Simulation summary

trigonal YTlTe₂ (P-3m1); HSE06 hybrid DFT; calculated minimum direct band gap: 2.02 eV
W4Si8N16Se3 (P-1); HSE06 hybrid DFT; calculated minimum direct band gap: 2.47 eV
Li2CuAuTe2 (P-4m2); HSE06 hybrid DFT; calculated minimum direct band gap: 1.45 eV
La4O4(O2)F2 (Pmm2); r2SCAN meta-GGA; calculated minimum direct band gap: 3.33 eV
orthorhombic SnSm₂S₅ (Pbam); HSE06 hybrid DFT (remark: 4f levels left out); calculated minimum direct band gap: 0.82 eV
Li7Ag5Se6 (C2); HSE06 hybrid DFT; calculated minimum direct band gap: 1.84 eV
cubic Pb₂Rb₂O₃ (I2₁3); HSE06 hybrid DFT; calculated minimum direct band gap: 2.57 eV
tetragonal BeCaPF (P4/nmm); HSE06 hybrid DFT; calculated minimum direct band gap: 2.04 eV
tetragonal AlLi₃P₂ (I-42d); LAK; calculated minimum direct band gap: 2.30 eV; vs observed: AlLi3P2 (orthorhombic, Cmce): band gap 2.75 eV (approximate value)
monoclinic CuLaSe₂ (P2₁/c); HSE06 hybrid DFT; calculated minimum direct band gap: 1.71 eV
orthorhombic BaCs₂I₄ (Imma); DFT (PBE); calculated minimum direct band gap: 3.81 eV
trigonal SnK₂As₂S₆ (P-3); HSE06 hybrid DFT; calculated minimum direct band gap: 2.23 eV
3R-GaCuO₂; HSE06 hybrid DFT; calculated minimum direct band gap: 3.88 eV; vs observed: GaCuO2 (Pna21): band gap 1.47 eV (powder, diffuse reflectance absorption edge)
triclinic VMnCsO₄ (P1); r2SCAN+U; calculated minimum direct band gap: 2.57 eV
triclinic H₄SeO₃I₂ (P1); r2SCAN+D4; calculated minimum direct band gap: 2.08 eV
tetragonal RhSr₂H₅ (P4/nmm); HSE06 hybrid DFT; calculated minimum direct band gap: 1.26 eV